{"compound": "cobalt(II) niobate", "space_group": "P4₂/mnm", "method": "PBE", "energy of formation [eV per atom]": -2.20}
{"compound": "PbCu₂O₂", "space_group": "C2/c", "experiment": "volume 15.08 Å³/atom (diffraction)", "method": "PW91", "volume [Å³ per atom]": 15.5}